ilmenite CdSnO₃ (R3̄) (+2% [112̄0] uniaxial strain) was studied in DD-RSH-CAM, where its calculated smallest direct gap equals 3.988 eV. As measured, unstrained CdSnO3 (ilmenite, R-3) has a band gap of 3.07 eV.
wurtz-stannite MgCu₂SiS₄ (biaxially strained by +0.75% in the (100) plane) was studied in CAM-B3LYP, where its calculated band gap equals 6.04 eV. Experimentally, unstrained MgCu2SiS4 (Pmn21) has a band gap of 3.2 eV (powder, UV/Vis/NIR diffuse reflectance).
tetragonal Ca₂CdH₆ (I4/mmm) was studied in SevenNet-l3i5 (machine-learned potential) (remark: doubtful: it relaxed to a cell whose proportions differ from the given one's by over 8%), where its shear modulus (Hill average) equals 20.34 GPa, its Young's modulus (Hill average) equals 52.28 GPa, its elastic constant C11 equals 100.0 GPa, its elastic constant C12 equals 16.34 GPa, its elastic constant C13 equals 33.49 GPa and its elastic constant C33 equals 36.68 GPa.
Within PET-OMat-S (machine-learned potential), trigonal CdMg₅S₆ (P3m1) is found to have an elastic constant C44 of 16.79 GPa, a Poisson's ratio (Hill average) of 0.343, a longitudinal speed of sound in a polycrystal of 5.665 km/s, a transverse speed of sound in a polycrystal of 2.767 km/s and an elastic Debye temperature of 322.6 K.